First-principles data

With r2SCAN, with a core hole, we obtain for Al2Pb2Te5 [P-3m1, No. 164] (element: Te) a mean Te 3d5/2 binding energy with a core hole of 572.55 eV and a range of the Te 3d5/2 binding energies over the sites of 1.58 eV. With r2SCAN meta-GGA, we obtain for Ca4Si9O19F6 [P2, No. 3] a volume of 13.5 Å³ per atom. With r2SCAN meta-GGA, we obtain for SrCa2Cd2 [P4/mbm] a width of the hyperbolic range of photon energy of 0.00 eV, a chroma C* of 3, a lightness L* of 90, a redness a* of 0.00, a yellowness b* of 3 and a least plasma energy over polarisations of 3.49 eV. Calculations on tungstic oxide (WO3) [Cc, No. 9] with HSE06 hybrid DFT yield a computed band gap of 4.38 eV. In the lab, WO3 (P21/c) shows a band gap of 2.7 eV (n-type). With r2SCAN meta-GGA, we obtain for SnAs2O6 [P-31m, No. 162] a mean electron effective mass of 0.35 electron masses. Calculations on RhI2Br [C2/m, No. 12] with r2SCAN+D4 yield a density of 5.82 g/cm³ and an energy above competing phases of 3 meV/atom. With r2SCAN meta-GGA, we obtain for tetragonal Ni2BaAs2 [I4/mmm, No. 139] a mean ε2 of the transitions between bands from 800 to 2500 nm of 16.0, a mean absorption of a small sphere in water from 700 to 1350 nm of 12.9 μm² per μm³ and a mean absorption of a small sphere in water from 400 to 700 nm of 24.1 μm² per μm³. Calculations on Ti2Se2S [R-3m, No. 166] with r2SCAN meta-GGA yield a net magnetic moment of 0.00 μB per atom. With r2SCAN+rVV10, we obtain for AgLaSb2 [Imm2, No. 44] a formation energy of -0.85 eV per atom. With r2SCAN meta-GGA, we obtain for TlTi3N [Pm-3m, No. 221] a volume of 14.9 Å³ per atom. Calculations on scheelite-type thallium(I) pertechnetate with r2SCAN meta-GGA yield a net magnetic moment of 0.00 μB per atom. With r2SCAN+rVV10, we obtain for VBaK3S5 [P6_3mc, No. 186] a density of 2.58 g/cm³, an energy above competing phases of 250 meV/atom and a cohesive energy of 3.88 eV/atom. With r2SCAN's bands with HSE06's correction to the gap (with spin-orbit coupling), we obtain for PtI2 [C2/m] (temperature: 300, carriers: electrons, doping: 19) a computed band gap with spin-orbit coupling of 1.44 eV. Calculations on Cu2CdSiS4 [Pmn21] with r2SCAN meta-GGA yield a density-of-states mass of the electrons of 0.24 mₑ, an electron mass in the lightest direction of 0.21 mₑ, an electron mass in the heaviest direction of 0.31 mₑ, an electrons' distance to the next band at their edge of 0.73 eV, a density-of-states mass of the holes of 1.38 mₑ and a hole mass in the lightest direction of 0.59 mₑ. Calculations on K2HgSe2 [Pbam] with r2SCAN+rVV10 (remark: without LO-TO splitting) yield a highest zone-center phonon frequency of 254 cm⁻¹. With optB86b-vdW, we obtain for tetragonal yttrium oxide fluoride [P4/nmm, No. 129] a formation energy of -4.07 eV per atom. Measurements on YOF (R-3m) find a formation enthalpy of -1235 kJ/mol (powder, 298 K, oxide melt drop solution calorimetry).